First-principles data

trigonal CrAt₃ [No. 163]; r2SCAN+rVV10; ρ_calc: 7.62 g/cm3; energy above the convex hull of competing phases: -142 meV/atom
monoclinic KFeGeO₄ [No. 9]; r2SCAN+U; heat of formation: -1.90 eV per atom
MnRuF6 [R-3]; r2SCAN+U; net magnetic moment μ: 0.00 μB/atom
monoclinic NiFe₃V₂O₈ [No. 12]; DFT-r2SCAN; largest site-resolved magnetic moment: 3.76 μ_B; volume magnetization μ_0M: 0.64 T; magnitude of the spin polarization at the Fermi level: 100 %; energy by which FM order is favored over the best competing order: -208 meV per magnetic atom
cubic TmPdPtSn [No. 216]; DFT-PBE (remark: 4f moments left out); net magnetic moment μ: 0.00 μB/atom
Mn3F8 [C2/m]; r2SCAN+rVV10 (remark: the magnetic order is undecided); largest site-resolved magnetic moment: 4.18 μ_B; volume magnetization μ_0M: 0.00 T; energy by which FM order is favored over the best competing order: -1 meV per magnetic atom
tetragonal Na₂LaSiO₄F [No. 140]; DFT-PBEsol; heat of formation: -2.89 eV per atom
orthorhombic CaO·H₂O [No. 62]; DFT-PBE; net magnetic moment μ: 0.00 μB/atom
cubic Ba₃AsI₃ [No. 214]; PBEsol, at 300 K with vibrations; mean atomic volume at T = 300 K from the PBEsol functional with lattice vibrations: 45.56 Å^3/atom
orthorhombic CrCoSi [No. 62]; DFT-r2SCAN; elastic shear modulus: 125 GPa; E-modulus: 301 GPa
ScRe4Al8 [I4/mmm]; DFT-r2SCAN; ρ_calc: 8.10 g/cm3; energy above the convex hull of competing phases: 29 meV/atom; atomization energy per atom: 5.22 eV per atom; D(E_F): 0.37 per eV per atom
Li5MnO6 [P-3]; r2SCAN+U; net magnetic moment μ: 0.00 μB/atom
tetragonal Sr₂CoGe₂O₇ [No. 113]; DFT-r2SCAN; atomic volume: 14.8 Å^3/atom [measured: volume = 14.81 Å³/atom (diffraction)]
trigonal Na₂Au₂In [No. 164]; DFT-r2SCAN; heat of formation: -0.31 eV per atom
orthorhombic LuU₂O₆ [No. 71]; DFT-r2SCAN; atomic volume: 12.7 Å^3/atom
hexagonal YAlO₃ [No. 194]; optB86b-vdW; ρ_calc: 4.60 g/cm3; energy above the convex hull of competing phases: 116 meV/atom [measured: YAlO3 (orthorhombic, Pnma): density = 5.35 g/cm³ (single crystal, undoped)]
NbBe [Pm-3m], no spin; DFT-r2SCAN; calculated energy gap: 0.00 eV
elpasolite Cs₂NaScF₆ [No. 225]; an optimally tuned hybrid (PBE-based, with a spin-orbit correction); calculated energy difference ΔE_g between the smallest direct and fundamental band gaps using the optimally tuned (OT) hybrid: 0.00 eV
rhombohedral KLu(SO₄)₂ [No. 148]; DFT-r2SCAN; heat of formation: -2.23 eV per atom
triclinic Na₃Cr₄O₁₂ [No. 1]; r2SCAN+U; net magnetic moment μ: 0.00 μB/atom
M-type LuTaO₄ [No. 15]; DFT-r2SCAN; ρ_calc: 9.82 g/cm3; atomization energy per atom: 7.46 eV per atom [measured: LuTaO4 (phase not stated): density = 9.75 g/cm³]
orthorhombic VBrCl [No. 57]; r2SCAN+U+rVV10; ρ_calc: 3.91 g/cm3; energy above the convex hull of competing phases: 152 meV/atom
orthorhombic BaPd₂Ga [No. 59]; r2SCAN+rVV10; net magnetic moment μ: 0.00 μB/atom
Ni3Cr2S6 [R-3]; r2SCAN+rVV10; atomic volume: 15.2 Å^3/atom
CaMg3(CO3)4 [R32]; DFT-HSE06; calculated energy gap: 7.03 eV
orthorhombic WIrPt₂ [No. 59]; DFT-r2SCAN; net magnetic moment μ: 0.00 μB/atom
tetragonal NiMnF₆ [No. 87]; r2SCAN+U; ρ_calc: 3.67 g/cm3; energy above the convex hull of competing phases: 23 meV/atom
monoclinic Na₃Ga₅O₉ [No. 5]; DFT-r2SCAN; calculated energy gap: 3.02 eV
VSb2O6(OH) [P-1]; r2SCAN+U; bulk modulus B: 134 GPa
tetragonal SrCu₂B₂C [No. 139]; DFT-r2SCAN; atomic volume: 12.3 Å^3/atom
tetragonal CsGaO₂ [No. 122]; DFT-PBEsol; ρ_calc: 5.59 g/cm3
monoclinic Pt₃Te₂Se₄ [No. 12]; r2SCAN, from the Fermi surface; mean plasma energy ħω_p: 2.79 eV